When Rb2MnS2 (Ibam) is calculated with PBE0 (remark: not the ground state), the magnetic moment is 1.00 μ_B/atom.
When InGaAl2N4 (I-42m) is calculated with r2SCAN+rVV10 (remark: doubtful: it includes the strain energy of another functional's geometry), the relative energy E_rel (reference: I-4 ordering) is 8.760 meV per atom.
When Cr2F5 (C2/c) (ferromagnetic (110) planes stacked antiferromagnetically) is calculated with DFT (PBE), the theoretical density is 3.487 g/cm³ and the mean distance to the closest neighbouring atom is 1.930 Å.
When sulvanite-type Cu3TaS4 is calculated with PET-OMAD-S (machine-learned potential), the lowest optical-branch frequency at the BZ center (negative for an imaginary mode) is 85.03 cm^-1.
When InGa2Al3Sb6 (P31m) (-1.2% axial strain in the [0001] direction) is calculated with DFT (PBE), the E(ε) − E(0) is 1.433 meV per atom and the uniaxial stress (+ tensile, − compressive) is -1.114 GPa.
We ran DFT (PBEsol) on Hf2Zr2Si3Ge (Pm) (ε_biax = +1.2% in the (001) plane) and found that its DOS within ~0.2 eV of EF is 0.267 states/eV per atom, its E(ε) − E(0) is 4.001 meV per atom and its direction-averaged in-plane stress σip (positive for tension) is 3.127 GPa.
When ordered Ga0.5Sc0.5N (Pmc2_1) is calculated with SCAN, the calculated min. direct gap is 2.869 eV.
When VTaO4 (Cmmm) (+1% (100) biaxial strain, out-of-plane dimension fixed) is calculated with DFT (PBE), the DOS within ~0.2 eV of EF is 0.537 states/eV per atom, the spin polarization near the Fermi level is 97.49 %, the largest on-site spin moment is 1.786 μ_B, the E(ε) − E(0) is 3.204 meV per atom and the direction-averaged in-plane stress σip (positive for tension) is 4.662 GPa.
We ran rev-vdW-DF2 on an ultrathin sheet of BO2N (uniaxially strained in-plane by -1%, normal to a shortest lattice vector) (remark: without LO-TO splitting) and found that its maximum zone-center phonon frequency (no LO-TO splitting) is 1279 cm^-1.
When CrNbF6 (I4/mmm) (+4.5% biaxial strain in the (001) plane, other dimensions held) is calculated with r2SCAN meta-GGA, the mean distance to the closest neighbouring atom is 2.020 Å, the minimum first-shell coordination distance d_min of Nb is 1.912 Å and the d_max from Nb to its first coordination shell is 2.082 Å.
When Bi2MnAlO6 (I4/m) is calculated with DFT-LDA, the theoretical density is 9.125 g/cm³, the mean distance to the closest neighbouring atom is 1.999 Å, the unit-cell edge length a is 5.207 Å, the c-axis lattice parameter is 7.998 Å and the average distance from the Mn site to its 6 nearest neighbors is 1.965 Å.
When Ba3V2P4O18 (P-1) is calculated with PBE+U, the formation enthalpy is -2.94 eV/atom.
When B2 LiAg (-1% axial strain in the [110] direction) is calculated with vdW-DF-C09 (remark: without LO-TO splitting), the maximum zone-center phonon frequency (no LO-TO splitting) is 360 cm^-1.
We ran DFT (PBE) on ordered Sn0.5Si0.5S2 (F-43m) and found that its formation enthalpy is 0.14 eV/atom.
We ran vdW-DF-C09 on ordered K0.5Rb0.5H (P4/mmm) and found that its Debye temperature from elastic constants is 263.0 K.
We ran DFT (PBEsol) on KNbS2 (P6_3/mmc) and found that its cell volume per atom is 19.5 Å³ per atom. In the lab, KNbS2 (P63/mmc) shows a volume of 19.65 Å³/atom (diffraction).
We ran DFT (PBEsol) on NaSn2 (I4/mmm) (remark: without LO-TO splitting) and found that its maximum zone-center phonon frequency (no LO-TO splitting) is 178 cm^-1.
When Cu4BN2Cl (P4/mmm) is calculated with SCAN, the cell volume per atom is 12.1 Å³ per atom.
When ordered Sn0.5Si0.5O2 (P2_1) is calculated with AM05 (remark: doubtful: it includes the strain energy of another functional's geometry), the formation enthalpy is -1.93 eV/atom.
When gamma-Ge3N4 (Fd-3m) (+1.5% biaxial strain in the (001) plane) is calculated with DFT (PBEsol) (remark: without LO-TO splitting), the maximum zone-center phonon frequency (no LO-TO splitting) is 803 cm^-1. Experimentally, unstrained Ge3N4 (Fd-3m) has a highest zone-centre phonon of 854 cm⁻¹ (polycrystal, Raman).
When Co2NiSn (Fm-3m) is calculated with DFT (PBEsol), the theoretical density is 9.820 g/cm³, the mean distance to the closest neighbouring atom is 2.531 Å, the unit-cell edge length a is 5.845 Å and the average distance from the Co site to its 8 nearest neighbors is 2.531 Å.
When SnPdS2 (Imma) is calculated with SevenNet-0 (machine-learned potential), the cell volume per atom is 22.6 Å³ per atom.
We ran DFT (PBEsol) on GaAlAsSb (R3m) and found that its harmonic average of the effective mass of holes over crystal directions is 0.113 mₑ.
When AgIn (P4/mmm) (ε_biax = +2.4% in the (001) plane) is calculated with r2SCAN+D4, the cell volume per atom is 20.6 Å³ per atom.